Task: estimate the SevenNet-0 (machine-learned potential) result for Mg₄SnGeSi₂N₈ [P1].
Answer: bulk modulus 150 GPa

Q: What does r2SCAN+D3(BJ) give for a neutral Ga vacancy (site 2 of 8) in Ga8TeSe7 [P3m1] (48-atom cell) (remark: doubtful)?
A: The net spin moment of the cell is 0.371 μB and the largest spin moment on one atom is 0.023 μB.

Task: estimate the PBEsol result for substitutional aluminum in hcp Cd (site fraction 1/36).
Answer: substitution energy 0.49 eV

Q: What does r²SCAN give for a neutral nitrogen-site vacancy (site 8 of 8) in GeSi₅N₈ [Pm] (28-site supercell) (remark: doubtful)?
A: The net spin moment of the cell is 0.500 μB and the largest spin moment on one atom is 0.118 μB.

Task: estimate the PBEsol result for Sc₂GaAlO₆ [R3].
Answer: electron effective mass 0.70 electron masses

Q: What does MS2 give for lead on the aluminum site (site 2 of 2) in Al₂GaP₃ [P3m1] (site fraction 1/8) (remark: doubtful: it includes the strain energy of another functional's geometry)?
A: The substitution energy is 3.14 eV.

Q: What does PW91 give for a (101)-oriented Pb₄SiGe surface [P4/mmm] (16.6 Å thick)?
A: The density of states within about 0.2 eV of the Fermi level is 0.487 states/eV per atom.

Q: What does PBE give for AuCuSn₂ [Pnnm]?
A: The density of states within about 0.2 eV of the Fermi level is 0.337 states/eV per atom.

Task: estimate the MACE-MPA-0 (machine-learned potential) result for Mg₂CdPr [Fm-3m].
Answer: energy of mixing from Mg3Pr and Cd3Pr in the Fm-3m structure 4.961 meV/atom, Poisson's ratio (Hill average) 0.231, longitudinal speed of sound in a polycrystal 3.885 km/s, transverse speed of sound in a polycrystal 2.299 km/s and elastic Debye temperature 262.5 K

Task: estimate the vdW-DF-C09 result for a (010)-oriented PtPd₂Hg surface [C2/m] (4.4 Å thick).
Answer: density of states within about 0.2 eV of the Fermi level 1.327 states/eV per atom

Q: What does LDA give for Ga substituting for Ge (3-fold site) in GeSiCSn [R3m] (1 in 8)?
A: The substitution energy is 0.25 eV.

Task: estimate the PBE result for a neutral tungsten-site vacancy (site 3 of 3) in W₃MoN₄ [Cm] (24-site supercell).
Answer: mean outward shift of the defect site's first shell of neighbours 0.065 Å and largest shift of a host atom 0.093 Å

Task: estimate the revPBE+D3(BJ) result for a (0001) film of Si3N4 (about 7 Å thick, with Sb for the outermost N).
Answer: electron affinity 3.47 eV

Task: estimate the PBEsol result for a thin film exposing the (001) face of RuCoSi₂ (≈9 Å thick, Ru → Ni substitution at the outermost Ru sites).
Answer: density of states within about 0.2 eV of the Fermi level 0.688 states/eV per atom

Task: estimate the PBE result for a (11-20)-oriented AgInS₂ surface [R-3m] (7.6 Å thick).
Answer: calculated smallest direct gap 2.558 eV
In the lab, bulk AgInS2 (chalcopyrite, I-42d) shows a band gap of 1.9 eV (direct, at unspecified low temperature, electroreflectance).

Q: What does r2SCAN+D3(BJ) give for H5As2PO10 [P-1]?
A: The formation energy is -1.35 eV per atom.

Q: What does PBEsol+D3 give for a (010)-oriented In₄GaAs₅ surface [Imm2] (10.8 Å thick)?
A: The ionization energy is 4.83 eV.

Q: What does PBEsol give for a (11-20)-oriented hexagonal HfB₂ surface (10.9 Å thick)?
A: The surface energy is 4.02 J/m².

Q: What does PBEsol give for InAlGa2S6 [Cm]?
A: The lattice constant a is 15.68 Å, the lattice constant b is 3.693 Å, the lattice constant c is 7.099 Å, the density is 3.910 g/cm³, the mean distance to the nearest neighbour is 2.335 Å and the β of the conventional cell is 101.9 °.

Task: estimate the HSE06 result for germanium on the gallium site (site 1 of 2) in defect chalcopyrite CdGa₂Se₄ (site fraction 1/10).
Answer: calculated widest gap near the Fermi level 1.395 eV, calculated gap between filled and empty levels 0.587 eV, net spin moment of the cell 1 μB and largest spin moment on one atom 0.137 μB
Measurements on undoped CdGa2Se4 (I-4) find a band gap of 2.43 eV (single crystal, photoelectric measurements).

Task: estimate the PBEsol result for lead on the zirconium site in ZrTi₃N₄ [Pm-3m] (site fraction 1/4).
Answer: substitution energy 8.85 eV

Q: What does rev-vdW-DF2 give for FeCoNi [P3m1]?
A: The magnetic moment is 1.53 μB per atom.
Experimentally, Fe0.333Co0.333Ni0.333 (alloy, Fm-3m) has a saturation moment per atom of 1.702 μB (5 K, SQUID magnetometry).

Q: What does PBE+D3(BJ) give for SnO [Pmn2₁] (at a (010) biaxial strain of -0.5%)?
A: The lattice constant a is 3.334 Å, the lattice constant b is 5.734 Å and the lattice constant c is 3.848 Å.

Q: What does LAK give for nitrogen on the oxygen site in Bi₂O₂S [I4/mmm] (site fraction 1/10) (remark: doubtful: it includes the strain energy of another functional's geometry)?
A: The substitution energy is 4.44 eV.

Q: What does LDA give for a sheet of WMoS2Se2 [Cm] (1 layer) (remark: doubtful)?
A: The ionization energy is 5.56 eV.

Q: What does PBEsol give for a (001)-oriented TiO₂ surface [Pnma] (9.0 Å thick)?
A: The electron affinity is 4.00 eV.
As measured, TiO2 (phase not stated) has an electron affinity of 4.1 eV (from conduction band minimum versus vacuum).

Q: What does PW91 give for the (10-10) surface of AuFeTe2 [P-3m1] (14.3 Å film) (remark: doubtful: it includes the strain energy of another functional's geometry)?
A: The surface energy is 0.47 J/m².

Task: estimate the PBE result for In₂BiGaO₆ [R3].
Answer: density 7.645 g/cm³, mean distance to the nearest neighbour 2.106 Å, lattice constant a 5.579 Å, lattice constant c 14.61 Å, mean distance from In to its 6 nearest neighbours 2.227 Å and mean distance from Bi to its 6 nearest neighbours 2.391 Å

Task: estimate the LDA result for Sc substituting for V (next to 3 Se and 3 Te) in V2S2SeTe [P3m1] (25% Sc).
Answer: density of states within about 0.4 eV of the Fermi level 0.627 states/eV per atom, spin polarisation near the Fermi level -15.59 %, net spin moment of the cell 1.862 μB and largest spin moment on one atom 0.814 μB

Task: estimate the revPBE result for MoAs2 [C2/m].
Answer: density of states within about 0.4 eV of the Fermi level 0.391 states/eV per atom

Task: estimate the MACE-MPA-0 (machine-learned potential) result for SrZrIn₆ [P4/mmm].
Answer: bulk modulus 53 GPa

Task: estimate the BLYP result for a (110)-oriented L10 FePd surface [P4/mmm] (3.8 Å thick) (remark: doubtful: it includes the strain energy of another functional's geometry).
Answer: surface energy 1.30 J/m²